Ni7Ca3SiGe in R-3m, R-3m order with 100% unlike pairs / DFT-PBEsol / E_f -0.39 eV per atom
wurtzite GaP / GLLB-SC / orientationally averaged effective hole mass (harmonic average) 0.302 m_e; vs observed: GaP (sphalerite, F-43m): hole mass = 0.67 m_e
NiAu6Nb in P4/mmm / DFT-PBEsol (remark: doubtful: two programs disagree under PBEsol) / magnetic moment 0.16 μB/atom
MgLaAgGa2 in I-4m2 / TPSS / E_f -0.46 eV per atom
delta-AlK3F6, -1% biaxial strain in the (001) plane / DFT-HSE06 / mass density 2.721 g/cm³ / mean nearest-neighbor separation 2.120 angstrom / shortest F nearest-neighbour distance 1.805 angstrom / first-shell F bond distance (max.) 1.818 angstrom / εzz (z normal to the (001) plane) 0.349 %
ZnMgS2 in P3m1 / rMS-RPBEl / average electron effective mass 0.22 m_e
AgKCl3 in R-3c, -0.8% biaxial strain in the (0001) plane / OFR2 / average DOS within approximately ±0.2 eV of the Fermi level 0.270 states/eV per atom
Al2In2PAs3 in P3m1 / DFT-HSE06 / computed energy band gap 1.29 eV
CmPd3 in Pm-3m, +3% uniaxial strain along [110] / DFT-PBEsol / mass density 13.61 g/cm³ / mean nearest-neighbor separation 2.883 angstrom / shortest Pd nearest-neighbour distance 2.883 angstrom / first-shell Pd bond distance (max.) 2.978 angstrom / mean ε_trans -0.956 %
SnFeAg2S4 in Fmm2, -2% biaxial strain in the (001) plane / SevenNet-0 (machine-learned potential) / atomic volume 22.7 Å^3/atom; vs observed: unstrained SnFeAg2S4 (I-42m): volume = 22.57 Å³/atom (diffraction)
C3H3BrO2 in Cmc2_1, at 2 GPa / DD-r2SCANH / computed energy band gap 5.36 eV
WNbZr2N4 in C2/m / DFT-r2SCAN / E_f -1.27 eV per atom
NiAg6 in R-3m / SCAN+rVV10 / average DOS within approximately ±0.2 eV of the Fermi level 0.371 states/eV per atom
CrTi2N3 in I4/mmm / DFT-PBEsol / cell length a 2.954 angstrom / cell length c 12.43 angstrom / mass density 5.808 g/cm³ / mean nearest-neighbor separation 2.026 angstrom / shortest Ti nearest-neighbour distance 1.989 angstrom / first-shell Ti bond distance (max.) 2.164 angstrom
W2NbGe2Si4 in Fmm2, -0.75% uniaxial strain along [010] / DFT-HSE06 / average DOS within approximately ±0.2 eV of the Fermi level 0.239 states/eV per atom
Ni2Ir2GeSi in P4mm / DFT-HSE06 (remark: without LO-TO splitting) / highest-frequency Γ mode without LO–TO splitting 436 cm^-1